{"compound": "In2GaAs3", "space_group": "Cmc21", "method": "HSE06", "calculated Eg (direct) [eV]": 0.600}
{"compound": "cubic Ba2RuH6", "space_group": "Fm-3m", "method": "GW (G₀W₀@PBE)", "calculated Eg (direct) [eV]": 3.273}
{"compound": "Cd2SSe", "space_group": "R3m", "system": "-1.5% biaxial strain in the (0001) plane", "method": "PBEsol+D3(BJ)", "calculated Eg (direct) [eV]": 0.685}
{"compound": "scheelite lanthanum niobate", "method": "WC", "calculated Eg (direct) [eV]": 4.067, "experiment": "LaNbO4 (monoclinic fergusonite, C2/c): band gap 4.35 eV (powder, UV-vis diffuse reflectance)"}
{"compound": "tetragonal ordered Sr0.5Ca0.5HfN2", "space_group": "P4mm", "system": "+1.6% biaxial strain in the (001) plane, other dimensions held", "method": "HSE06", "calculated Eg (direct) [eV]": 2.635}
{"compound": "monoclinic Cs3At2IBr3Cl3", "space_group": "Cm", "system": "on the lattice of Fr3At2IBr3Cl3", "method": "HSE06", "calculated Eg (direct) [eV]": 2.995}
{"compound": "SrCaNI", "space_group": "P-3m1", "method": "RS-DDH", "calculated Eg (direct) [eV]": 3.349}
{"compound": "trigonal NaLiZnTe2", "space_group": "P3m1", "method": "HSE06", "calculated Eg (direct) [eV]": 1.789}
{"compound": "Mg5S3SeTe", "space_group": "Imm2", "system": "at 0.5 GPa", "method": "TASK", "calculated Eg (direct) [eV]": 3.923}
{"compound": "InAl3Sb3As", "space_group": "P3m1", "method": "HISS", "calculated Eg (direct) [eV]": 0.620}
{"compound": "Na2Te5", "space_group": "C2/m", "method": "HSE06", "calculated Eg (direct) [eV]": 0.682}
{"compound": "monoclinic lithium platinate", "space_group": "C2/m", "method": "HSEsol", "calculated Eg (direct) [eV]": 3.721, "experiment": "band gap 2.3 eV (UV-visible reflectance)"}
{"compound": "monoclinic ordered La2Si1.5Ge0.5O7", "space_group": "Pm", "system": "on the lattice of Y4Si3GeO14", "method": "PBEsol", "calculated Eg (direct) [eV]": 4.562}
{"compound": "orthorhombic ordered In0.8Al0.2N", "space_group": "Imm2", "system": "-1.2% uniaxial strain along [010]", "method": "LDA", "remark": "doubtful: the gap is so narrow that the bands may be crossed or inverted", "calculated Eg (direct) [eV]": 0.122}
{"compound": "fluorite-type BaBr2", "space_group": "Fm-3m", "method": "M06-SX", "calculated Eg (direct) [eV]": 5.964}
{"compound": "rhombohedral TiAs2S6", "space_group": "R3", "system": "+0.75% biaxial strain in the (0001) plane", "method": "HSE06+D3", "calculated Eg (direct) [eV]": 2.365, "strain energy per atom [meV atom⁻¹]": 0.470, "mean biaxial stress (tension positive) [GPa]": 0.646}
{"compound": "tetragonal ordered In0.5Al0.5P0.75As0.25", "space_group": "P-4m2", "system": "on the lattice of In2Ga2P3As", "method": "HSE06", "calculated Eg (direct) [eV]": 1.893}
{"compound": "orthorhombic BaSrCdAs2", "space_group": "Cmc2_1", "method": "LC-ωPBE", "calculated Eg (direct) [eV]": 5.478}
{"compound": "AlBN2", "space_group": "R3m", "system": "+0.75% uniaxial strain along [0001]", "method": "HSE06", "calculated Eg (direct) [eV]": 5.175}
{"compound": "monoclinic Sr2Au2HfSe5", "space_group": "C2/m", "method": "HSE06", "calculated Eg (direct) [eV]": 0.909}
{"compound": "Ca3MgO4", "space_group": "Cmmm", "system": "+1.6% uniaxial strain along [001]", "method": "BEEF-vdW", "calculated Eg (direct) [eV]": 4.071}
{"compound": "rhombohedral ordered Cd0.2Zn0.8Se0.8Te0.2", "space_group": "R3m", "method": "r2SCANh+SOC", "calculated Eg (direct) [eV]": 0.472}
{"compound": "ε-indium sulfide", "system": "+1.5% shear strain between [0001] and [1-100]", "method": "GW (G₀W₀@LDA)", "calculated Eg (direct) [eV]": 1.411, "experiment": "unstrained In2S3 (β, I41/amd): smallest direct gap 2.03 eV (300 K, optical)"}
{"compound": "tetragonal ordered In0.2Al0.8Sb", "space_group": "I-4", "method": "GW (G₀W₀@r2SCAN)", "calculated Eg (direct) [eV]": 2.045}
{"compound": "cubic Sr2RuH6", "space_group": "Fm-3m", "system": "+1% biaxial strain in the (001) plane", "method": "DD-r2SCANH", "calculated Eg (direct) [eV]": 4.681}
{"compound": "tetragonal Ga3P2As", "space_group": "I-4m2", "system": "-1% biaxial strain in the (001) plane", "method": "PBEsol", "calculated Eg (direct) [eV]": 1.316}
{"compound": "orthorhombic Al2S2Se", "space_group": "Imm2", "method": "r2SCANh", "calculated Eg (direct) [eV]": 2.229}
{"compound": "tetragonal B2PSb", "space_group": "P-4m2", "system": "+2.25% shear strain between [110] and [001]", "method": "GW (G₀W₀@PBE)", "calculated Eg (direct) [eV]": 1.178}
{"compound": "trigonal Al3AsSb2", "space_group": "P3m1", "method": "DD-PBE0", "calculated Eg (direct) [eV]": 0.820}
{"compound": "monoclinic ordered Rb0.5K0.5PF4", "space_group": "C2", "method": "BEEF-vdW", "calculated Eg (direct) [eV]": 4.833}
{"compound": "InAl3P3As", "space_group": "Pmm2", "system": "at 3 GPa", "method": "WC+SOC", "calculated Eg (direct) [eV]": 1.350}
{"compound": "orthorhombic In2Ga4PAs5", "space_group": "Pmm2", "system": "-3.6% uniaxial strain along [001], other dimensions held", "method": "GW (G₀W₀@r2SCAN)", "calculated Eg (direct) [eV]": 1.332}